DFT (PBE) gives Heusler Rh2CuSn (Fm-3m) a lattice constant a of 6.215 Å. Measurements on it find a = 6.146 Å (Heusler).
DFT (PBE) gives SiB6 (Pm-3m) a lattice constant a of 4.133 Å. Measurements on it find a = 4.13 Å (diffraction).
vdW-DF-cx predicts that GaSb has a volume of 28.8 Å³ per atom.
HSEsol predicts that HgCl2 (Pnma) has a volume of 27.6 Å³ per atom. In the lab, it shows a volume of 27.37 Å³/atom (diffraction).
DFT (PBEsol) gives Fe2As (#129) an isotropic shear modulus of 45.6 GPa, an isotropic Young's modulus of 126 GPa, an isotropic Poisson's ratio of 0.378, an elastic constant C11 of 228 GPa, an elastic constant C12 of 110 GPa and an elastic constant C13 of 146 GPa.
RPBE gives rock salt MgS (#225) a bulk modulus of 69 GPa. Experiment gives it a bulk modulus of 78.9 GPa (powder, high-pressure equation of state).
MS2 gives corundum (Al2O3) an energy of formation of -3.16 eV per atom. As measured, it has a formation enthalpy of -1675.7 kJ/mol (corundum, single crystal, 298.15 K, combustion calorimetry).
revPBE+D3 predicts that YB6 (#221) has a bulk modulus of 179 GPa. Measurements on it find a bulk modulus of 165.9 GPa (cubic CaB6-type, 300 K, synchrotron X-ray diffraction in diamond anvil cell).
PBE+D3 gives BaHo2CuO5 (Pnma) (remark: of the electrons alone, at long wavelengths) a refractive index of 2.55 and a birefringence of 0.530.
r²SCAN with spin-orbit coupling predicts that Cs2AgVS4 (#70) (on the r2SCAN+rVV10 structure) has a calculated band gap of 1.62 eV.
r²SCAN+D4 predicts that hcp Os has an isotropic shear modulus of 285 GPa, an isotropic Young's modulus of 703 GPa, an isotropic Poisson's ratio of 0.232, an elastic constant C11 of 800 GPa, an elastic constant C12 of 244 GPa and an elastic constant C13 of 238 GPa. Experiment gives it a shear modulus of 275.2 GPa (single crystal, Hill average of measured single-crystal constants), a Young's modulus of 620 GPa (hexagonal, 298 K), a Poisson's ratio of 0.25 (hcp, 298 K, annealed), a C11 of 749.5 GPa (single crystal, 300 K), a C12 of 229.9 GPa (single crystal, 300 K) and a C13 of 217.8 GPa (single crystal, 300 K).
r²SCAN+rVV10 predicts that Cu3SbSe3 (#62) has an energy of formation of -0.17 eV per atom. As measured, it has a formation enthalpy of -164 kJ/mol (298 K, EMF).
DFT-LDA gives half-Heusler TiNiSn (F-43m) a lattice constant a of 5.811 Å. Measurements on it find a = 5.94 Å (half-Heusler).
DFT-LDA gives tetragonal BaWO4 an isotropic shear modulus of 26.5 GPa, an isotropic Young's modulus of 70.7 GPa, an isotropic Poisson's ratio of 0.335, an elastic constant C11 of 109 GPa, an elastic constant C12 of 73.1 GPa and an elastic constant C13 of 50.5 GPa.
DFT (r2SCAN) gives O3-LiVO2 an energy of formation of -2.57 eV per atom.
DFT (r2SCAN) gives Li(H2SeO3)(HSeO3) (#7) a calculated least direct gap of 4.89 eV. Experimentally, it has an optical gap of 4.9 eV (single crystal, 293 K, optical absorption edge).